Computed values

According to revTPSS, Ba$_{3}$C$_{4}$MgN$_{8}$ (R$\bar{3}$m) has a computed energy gap of 2.91 eV. At the HISS level, KYSeS (C2/m) shows a computed energy gap of 3.47 eV. At the r2SCAN+D3(BJ)-ATM level, ordered NaAl$_{0.5}$Ga$_{0.5}$Te$_{2}$ (I$\bar{4}$2m) shows a computed energy gap of 1.03 eV. At the vdW-DF2 level, ZnAl2GeN4 (I-42m) shows a computed energy gap of 2.47 eV. At the r2SCAN0 level, antiperovskite Ca3SnO (Pm-3m) (+2.25% biaxial strain in the (110) plane) shows a computed energy gap of 1.19 eV. At the HSE06 level, ordered PbSi$_{1.5}$Ge$_{1.5}$ (Cm) shows a computed energy gap of 0.00 eV. At the DD-RSH-CAM level, ordered Mg$_{0.5}$Zn$_{3.5}$SO$_{3}$ (P3m1) shows a computed energy gap of 3.96 eV. According to HSE06, PtHgF6 (R-3) has a computed energy gap of 3.85 eV. According to PBEsol, CuIr (P4/nmm) has a computed energy gap of 0.00 eV. At the DD-r2SCANH level, Na$_{2}$Se$_{3}$Zr (C2/m) shows a computed energy gap of 2.53 eV. According to HSE06, AgSnZnZr (Pmmm) (constrained to the MgZrZnSn lattice) has a computed energy gap of 0.00 eV. At the BEEF-vdW level, CuO$_{3}$Ru (Pmmm) shows a computed energy gap of 0.00 eV. At the HSE06 level, Ga2AlN3 (I-4m2) (-0.8% uniaxial strain along [110]) shows a computed energy gap of 3.75 eV. When Ga2AlN3 (alloy, P63mc) is measured, the band gap is 4.09 eV (film, photoluminescence peak). According to PBEsol, Ag$_{3}$Au (Pmm2) has a computed energy gap of 0.00 eV. According to MS-B86bl, CaMg$_{3}$N$_{4}$Rh$_{4}$ (I$\bar{4}$2m) has a computed energy gap of 0.00 eV. According to HSE12, ordered In$_{0.25}$Al$_{0.75}$As$_{0.25}$P$_{0.75}$ (R3m) has a computed energy gap of 2.15 eV. According to LDA, Li$_{2}$S$_{3}$Si (Cc) has a computed energy gap of 3.12 eV. At the HISS level, La2PtAg3 (Pmm2) shows a computed energy gap of 0.00 eV. According to SCAN, B2 RuV (Pm$\bar{3}$m) has a computed energy gap of 0.00 eV. Experiment gives it a band gap of 0 eV (CsCl type, a metal, no gap). At the HSE06 level, Sn3Pb5O12 (P1) (+0.5% biaxial strain in the (001) plane) shows a computed energy gap of 1.66 eV. According to HISS, GaRhV$_{6}$ (Pm$\bar{3}$) has a computed energy gap of 0.00 eV. According to PBEsol, ordered Si$_{1.5}$Ge$_{0.5}$C (I$\bar{4}$m2) (-3% biaxial strain parallel to (100)) has a computed energy gap of 0.00 eV. At the HSE06 level, NiY$_{2}$Zn (P4/mmm) shows a computed energy gap of 0.00 eV. According to HSE06, O$_{2}$SeSrZr (P4mm) has a computed energy gap of 3.32 eV. At the HSE06 level, zincblende lithium fluoride shows a computed energy gap of 10.03 eV. Experiment gives LiF (Fm-3m) a band gap of 14.2 eV. At the CAM-B3LYP level, CdPbSe$_{3}$Sn (P3m1) shows a computed energy gap of 2.83 eV. According to LDA, Al3InS4Se2 (Cm) has a computed energy gap of 2.10 eV. According to LAK, AlPSZn (R3m) (-1% biaxial strain parallel to (10$\bar{1}$0)) has a computed energy gap of 2.89 eV. According to rMS-RPBEl, RhNi3Al4 (Im-3m) has a computed energy gap of 0.00 eV. At the HSE06 level, Ca3Nb2O8 (C2/m) shows a computed energy gap of 5.97 eV. At the LC-ωPBE level, ClLaTe (P4/nmm) shows a computed energy gap of 5.66 eV. At the LDA+U level, O$_{3}$SnTi (P2$_{1}$/m) shows a computed energy gap of 2.30 eV. As measured, O3SnTi (R-3) has a band gap of 1.82 eV (powder, diffuse reflectance).